crystal & symmetry & system & theory & remark & result & expt. \\
\hline
bcc Fe & Im-3m & -1.2% uniaxial strain along [001] & PBEsol & - & magnetic moment per atom 2.10 μB/atom & unstrained Fe (Im-3m): saturation moment per atom = 2.216 μB (extrapolated to 0 K) \\
TaNbC2 & P-6m2 & P-6m2 order with 33% unlike pairs & MACE-MPA-0 (machine-learned potential) & - & formation energy per atom -0.45 eV atom⁻¹ & - \\
ZnNi3 & No. 221 & - & r2SCAN+rVV10 & - & magnetic moment per atom 0.36 μB/atom & - \\
In2GaAlSe6 & P-6m2 & - & MACE-MPA-0 (machine-learned potential) & - & C44 22.46 GPa & - \\
Li2Sn2O5 & Ccc2 & - & SevenNet-l3i5 (machine-learned potential) & - & V/N 15.8 Å³/atom & - \\
TiMoN2 & No. 123 & at 2.5 GPa & PBEsol & - & calculated band gap 0.00 eV & - \\
MoTaSe4 & - & two-dimensional crystal, -2% uniaxial strain in its plane, at right angles to a shortest lattice vector & r²SCAN & - & lattice constant a 3.425 angstrom; lattice constant b 5.792 angstrom; ⟨d_NN⟩ 2.549 angstrom; thickness excluding van der Waals radii 3.352 angstrom; shortest Se–neighbor distance in the first coordination shell 2.536 angstrom; first-shell Se bond distance (max.) 2.580 angstrom & - \\
Bi2Te3 (bismuth telluride) & No. 166 & +0.8% biaxial strain in the (0001) plane & LDA & - & energy difference ΔE with respect to the unstrained lattice 0.905 meV/atom; mean in-plane stress (negative in compression) 0.541 GPa & - \\
CrSr3N3 & No. 176 & +1% uniaxial strain along [1-100] & PET-OMat-S (machine-learned potential) & - & energy difference ΔE with respect to the unstrained lattice 0.251 meV/atom; uniaxial stress (tension positive) 0.374 GPa & - \\
PdAgNaH4 & No. 129 & - & WC & doubtful: it includes the strain energy of another functional's geometry & formation energy per atom -0.04 eV atom⁻¹ & - \\
xifengite (Fe5Si3) & - & -1% biaxial strain in the (0001) plane & CHGNet 0.3.0 (machine-learned potential) & - & V/N 11.0 Å³/atom & unstrained Fe5Si3 (P63/mcm): volume = 11.58 Å³/atom (diffraction) \\
B2 nickel monoaluminide & - & +2% uniaxial strain along [111] & PW91 & - & calculated band gap 0.00 eV & unstrained NiAl (CsCl structure, Pm-3m): band gap = 0 eV (metallic, no gap) \\
YTaO4 (yttrium tantalate) & No. 115 & at 9 GPa & PBE & - & lattice constant a 3.547 angstrom; unit cell dimension c 5.304 angstrom; crystallographic density D_x 8.309 g/cm^3; ⟨d_NN⟩ 2.097 angstrom; shortest O–neighbor distance in the first coordination shell 2.025 angstrom; first-shell O bond distance (max.) 2.544 angstrom & YTaO4 (phase not stated) at ambient pressure: density = 7.5 g/cm³ (Nb-activated phosphor) \\
Al2Ta3Hf3C4 & No. 156 & - & r²SCAN & - & V/N 14.2 Å³/atom & - \\
ZrHfCaPbO6 & No. 216 & - & WC & doubtful: it includes the strain energy of another functional's geometry & formation energy per atom -3.07 eV atom⁻¹ & - \\
CuCoFe2 & No. 10 & +2.4% biaxial strain in the (001) plane & PBE & - & DOS within ~0.2 eV of E_F 0.920 states/eV per atom; mean Fermi speed 2.851 10⁵ m/s; DOS spin polarization near E_F -60.45 %; largest single-site spin moment (m_max) 2.607 μB; energy difference ΔE with respect to the unstrained lattice 12.77 meV/atom; mean in-plane stress (negative in compression) 7.040 GPa & - \\
rock-salt VH & Fm-3m & - & PBE & - & DOS within ~0.2 eV of E_F 0.819 states/eV per atom; mean Fermi speed 2.937 10⁵ m/s & - \\
CaRb2H4 & No. 139 & -1% biaxial strain in the (110) plane & r²SCAN & without LO-TO splitting & highest-frequency Γ mode without LO–TO splitting 1186 cm⁻¹ & - \\
OsMnTi2 & No. 225 & at 1.5 GPa & PBE & - & DOS within ~0.2 eV of E_F 0.650 states/eV per atom; mean Fermi speed 4.317 10⁵ m/s; DOS spin polarization near E_F -31.56 %; largest single-site spin moment (m_max) 0.711 μB & - \\
WTa & No. 166 & - & MACE-MPA-0 (machine-learned potential) & - & relative energy E_rel (reference: Cmmm ordering) -8.306 meV/atom & - \\
GdPt4In & F-43m & - & r²SCAN & - & magnetic moment per atom 1.18 μB/atom & - \\
GeSi5 & No. 156 & +2% biaxial strain in the (0001) plane & Tersoff (force field) & - & energy difference ΔE with respect to the unstrained lattice 10.40 meV/atom; mean in-plane stress (negative in compression) 3.964 GPa & - \\
Ga2InAs3 & No. 44 & at 1 GPa & PBEsol & doubtful: the gap is so narrow that the bands may be crossed or inverted & calculated band gap 0.12 eV & - \\
hcp Co & P63/mmc & - & r²SCAN & doubtful & mean Fermi speed 3.610 10⁵ m/s & - \\